Computed values

Within PBEsol, trigonal LaHfNbO$_6$ (P-31c) (+1% biaxial strain in the (0001) plane) is found to have a calculated E$_g$ (direct) of 3.787 eV. tetragonal AgLaF$_4$ (P4/mmm) was studied in r2SCAN, where its calculated E$_g$ (direct) equals 3.192 eV. orthorhombic Sc$_3$GaN$_4$ (Cmmm) (on the lattice of Sc3InN4) was studied in HSE12s, where its calculated E$_g$ (direct) equals 1.850 eV. Within HSE06, tetragonal Ba$_2$BeN$_2$ (I4/mmm) is found to have a calculated E$_g$ (direct) of 1.616 eV. Within DD-r²SCANH, lithium aluminum diselenide (P3̄m1) (on the lattice of LiAlS2) is found to have a calculated E$_g$ (direct) of 4.077 eV. As measured, unstrained LiAlSe2 (Pna21) has a band gap of 3.6 eV (powder, optical band gap). rhombohedral CaZrO$_3$ (R3c) was studied in PBEsol0, where its calculated E$_g$ (direct) equals 6.909 eV, its isotropic shear modulus μ (Hill approximation) equals 83.73 GPa, its Hill Young's modulus E$_H$ equals 215.0 GPa, its C$_{11}$ equals 310.2 GPa, its C$_{12}$ equals 134.7 GPa and its C$_{13}$ equals 105.4 GPa. Measurements on CaZrO3 (Pnma) find a Young's modulus of 180 GPa (ceramic). SnGe2Si5 (P-42m) was studied in LAK, where its calculated E$_g$ (direct) equals 0.742 eV. Within r2SCAN, K2SnCd2Te4 (C2/m) is found to have a calculated E$_g$ (direct) of 1.395 eV. Within WC, InAsO4 (Cmcm) is found to have a calculated E$_g$ (direct) of 1.345 eV. Within HSE06, rhombohedral TiRuO$_3$ (R-3) is found to have a calculated E$_g$ (direct) of 1.913 eV, a hole eff. mass (directional harmonic avg.) of 2.135 m_0, an isotropic shear modulus μ (Hill approximation) of 87.38 GPa, a Hill Young's modulus E$_H$ of 233.4 GPa, a C$_{11}$ of 375.4 GPa and a C$_{12}$ of 203.6 GPa. tetragonal MgCdSe$_2$ (P-4m2) (-1.2% biaxial strain in the (001) plane) was studied in HSEsol, where its calculated E$_g$ (direct) equals 2.323 eV. rhombohedral Na$_3$PS$_3$ (R3m) was studied in HSE06, where its calculated E$_g$ (direct) equals 3.702 eV. monoclinic RbNaMgO$_2$ (C2/c) (+1.5% biaxial strain in the (001) plane) was studied in TM, where its calculated E$_g$ (direct) equals 2.656 eV. Within HISS, rhombohedral Al$_5$P$_3$BiSb (R3m) is found to have a calculated E$_g$ (direct) of 0.897 eV. Within PBE0, tetragonal BeCu$_2$SiS$_4$ (I-42m) is found to have a calculated E$_g$ (direct) of 3.558 eV. Within CAM-B3LYP, trigonal YAgSe$_2$ (P3m1) is found to have a calculated E$_g$ (direct) of 5.322 eV.